{"compound": "orthorhombic RbLi2YF6", "space_group": "#51", "method": "r²SCAN", "volume [Å³/atom]": 13}
{"compound": "Th3Ti2N6", "space_group": "I4/mmm", "method": "r²SCAN", "volume [Å³/atom]": 14}
{"compound": "orthorhombic Ag2BeO2", "space_group": "#72", "method": "r²SCAN", "volume [Å³/atom]": 15}
{"compound": "orthorhombic Li2NiMn2O5", "space_group": "#71", "method": "r2SCAN+U", "volume [Å³/atom]": 9}
{"compound": "monoclinic YSbO2S", "space_group": "#13", "method": "PBE", "volume [Å³/atom]": 20}
{"compound": "monoclinic lithium beryllium phosphate (LiBePO4)", "space_group": "#14", "method": "r²SCAN", "volume [Å³/atom]": 10}
{"compound": "monoclinic Ag3FeCl6", "space_group": "#14", "method": "r2SCAN+U+rVV10", "volume [Å³/atom]": 21}
{"compound": "orthorhombic ordered Hg0.5Cd0.5Te", "space_group": "#26", "method": "r2SCAN+rVV10", "volume [Å³/atom]": 35}
{"compound": "cubic NaBaBi", "space_group": "#216", "method": "r2SCAN+rVV10", "volume [Å³/atom]": 43, "experimental value": "NaBaBi (P-62m): volume 36.16 Å³/atom (diffraction)"}
{"compound": "triclinic tellurium chloropentafluoride (TeClF5)", "space_group": "#2", "method": "r2SCAN+rVV10", "volume [Å³/atom]": 17}
{"compound": "orthorhombic NaFeS2", "space_group": "#64", "method": "r²SCAN", "volume [Å³/atom]": 23, "experimental value": "NaFeS2 (I222): volume 22.84 Å³/atom (diffraction)"}
{"compound": "rhombohedral SrHfF6", "space_group": "#166", "method": "r2SCAN+rVV10", "volume [Å³/atom]": 14, "experimental value": "SrHfF6 (P21/c): volume 15.94 Å³/atom (293 K, diffraction)"}
{"compound": "monoclinic NaMoF6", "space_group": "#12", "method": "r2SCAN+U", "volume [Å³/atom]": 17, "experimental value": "NaMoF6 (Fm-3m): volume 17.19 Å³/atom (diffraction)"}
{"compound": "tetragonal CsMnO2", "space_group": "#82", "method": "r2SCAN+U", "volume [Å³/atom]": 19}
{"compound": "hexagonal KCuTe", "space_group": "#194", "method": "r²SCAN", "volume [Å³/atom]": 29, "experimental value": "volume 28.57 Å³/atom (diffraction)"}
{"compound": "Sr2BiI", "space_group": "R-3m", "method": "r²SCAN", "volume [Å³/atom]": 41}
{"compound": "tetragonal PdCrF6", "space_group": "#87", "method": "r2SCAN+U", "volume [Å³/atom]": 14}
{"compound": "monoclinic Gd3NCl6", "space_group": "#8", "method": "r2SCAN+rVV10", "volume [Å³/atom]": 22}
{"compound": "monoclinic CsCr5Se8", "space_group": "#12", "method": "r²SCAN", "volume [Å³/atom]": 22}
{"compound": "hexagonal Yb2FeP2", "space_group": "#194", "method": "r²SCAN", "volume [Å³/atom]": 19}
{"compound": "monoclinic CsUO3Cl", "space_group": "#11", "method": "r²SCAN", "volume [Å³/atom]": 23, "experimental value": "volume 22.59 Å³/atom (296 K, diffraction)"}
{"compound": "triclinic MoO(P2O7)", "space_group": "#1", "method": "r2SCAN+U", "volume [Å³/atom]": 14}
{"compound": "monoclinic Ca2PtRhO6", "space_group": "#14", "method": "r²SCAN", "volume [Å³/atom]": 11}
{"compound": "tetragonal TaNi3", "space_group": "#123", "method": "r²SCAN", "volume [Å³/atom]": 12, "experimental value": "TaNi3 (Pmmn): volume 12.22 Å³/atom (diffraction)"}